[MACE-MPA-0+D3(BJ) (machine-learned potential)] MoSSe in P-3m1, under biaxial strain of -3% in the (0001) plane: volume per atom = 18.2 Å^3/atom
[DFT (PBE)] Cu2FeGeS4 in Fmm2: volume per atom = 18.8 Å^3/atom [experiment: Cu2FeGeS4 (I-42m): volume 18.63 Å³/atom (diffraction)]
[DFT (PBEsol)] CoNi intermetallic in P4/mmm, under biaxial strain of -0.75% in the (001) plane: volume per atom = 10.3 Å^3/atom
[MACE-MPA-0 (machine-learned potential)] Sn9Pb3O16 (tin lead oxide) in C222: volume per atom = 18.4 Å^3/atom
[PET-OMat-S (machine-learned potential)] ZnTe (zinc telluride), under biaxial strain of +1.6% in the (001) plane: volume per atom = 29.9 Å^3/atom [experiment: unstrained ZnTe (F-43m): volume 28.22 Å³/atom (diffraction)]
[rigid-ion Morse (force field)] Ba2ZrSnO6 in P4/mmm, +2% uniaxial strain along [110]: volume per atom = 14.6 Å^3/atom
[PET-OMAD-S (machine-learned potential)] Sc3YB2N6 in Cm, -1% biaxial strain in the (100) plane: volume per atom = 14.3 Å^3/atom
[DFT (PBEsol)] ScAlO3 perovskite in Pnma: volume per atom = 9.3 Å^3/atom [experiment: volume 9.30 Å³/atom (293 K, diffraction)]
[PET-OMat-S+D3(BJ) (machine-learned potential)] ZnGaAlO4 (zinc gallium aluminum oxide) in Imma, under biaxial strain of +4.5% in the (100) plane: volume per atom = 10.7 Å^3/atom
[PET-OMat-S (machine-learned potential)] Co2Al3 intermetallic in R-3m: volume per atom = 13.1 Å^3/atom
[DFT (PBE)] PrCr4Ge2 (praseodymium chromium germanide) in P42/mnm: volume per atom = 16.2 Å^3/atom
[PET-MAD-S 1.6 (machine-learned potential)] Al2PAs in P-4m2, +2.4% biaxial strain in the (001) plane: volume per atom = 22.2 Å^3/atom
[SevenNet-l3i5+D3(BJ) (machine-learned potential)] ordered Sc0.8In0.2N in I4/mmm, under biaxial strain of +1.5% in the (001) plane: volume per atom = 11.8 Å^3/atom
[rev-vdW-DF2] Mg3GeO4 in Cm, pressurized to 3 GPa: volume per atom = 10.5 Å^3/atom
[MACE-MPA-0 (machine-learned potential)] ordered Ga0.75Al0.25As in Cm, under biaxial strain of -1% in the (001) plane: volume per atom = 23.3 Å^3/atom
[PET-OMAD-S (machine-learned potential)] Cs2AgInCl6 double perovskite in Fm-3m: volume per atom = 28.0 Å^3/atom [experiment: volume 28.68 Å³/atom (213 K, diffraction)]
[DFT (r2SCAN)] Ti3WSi8 (titanium tungsten silicide) in Amm2: volume per atom = 14.4 Å^3/atom
[DFT (r2SCAN)] NaAuC2N2 in R-3, pressurized to 5 GPa: volume per atom = 14.8 Å^3/atom
[DFT (PBEsol)] ZnSnN2 (zinc tin nitride) in P3m1: volume per atom = 13.4 Å^3/atom
[DFT (PBE)] ordered Ga0.5Al1.5S3 in R3, under biaxial strain of +0.8% in the (0001) plane: volume per atom = 18.0 Å^3/atom
[r2SCAN+rVV10] 3R-TaS2 in R3m, pressurized to 1 GPa: volume per atom = 19.2 Å^3/atom [experiment: TaS2 (Fmm2) at ambient pressure: volume 35.06 Å³/atom (diffraction)]
[DFT (r2SCAN)] ordered Mg0.25Cd0.5Zn0.25S in P3m1, uniaxial strain ∥ [1-100]: -1%: volume per atom = 23.1 Å^3/atom
[rev-vdW-DF2] In2AlB3As6 in P-6: volume per atom = 23.0 Å^3/atom
[DFT (r2SCAN)] ordered RuGe0.25Si0.75 in R3: volume per atom = 13.3 Å^3/atom
[PET-OMAD-S (machine-learned potential)] ZrTaTi2Si4 (zirconium tantalum titanium silicide) in Cmmm: volume per atom = 15.4 Å^3/atom
[MACE-MPA-0 (machine-learned potential)] ordered Al0.5InGa0.5O3 in R3, under biaxial strain of -1.5% in the (0001) plane: volume per atom = 11.0 Å^3/atom
[DFT (PBE)] La2FeVO6 in P4/mmm: volume per atom = 11.9 Å^3/atom
[PET-MAD-S 1.6 (machine-learned potential)] ordered Hf0.5Zr0.5Se2 in Cmmm: volume per atom = 26.1 Å^3/atom
[PBE+D3(BJ)] ordered MoS0.25Se1.75 in Pm, uniaxial strain ∥ [100]: +1.2%: volume per atom = 19.5 Å^3/atom
[DFT (PBE)] Sn5Ge3 in P-43m: volume per atom = 31.8 Å^3/atom
[CHGNet 0.3.0 (machine-learned potential)] cubic perovskite KNbO3, under biaxial strain of +0.75% in the (001) plane: volume per atom = 13.5 Å^3/atom [experiment: unstrained KNbO3 (P4mm): volume 12.98 Å³/atom (diffraction)]
[MACE-MPA-0 (machine-learned potential)] LaAl2BiO6 (lanthanum aluminum bismuth oxide) in R32: volume per atom = 11.2 Å^3/atom